Computed values

1. wurtzite AlN in P6₃mc: SevenNet-l3i5 (machine-learned potential) volume 10.6 Å³ per atom [measured: volume = 10.43 Å³/atom (diffraction)]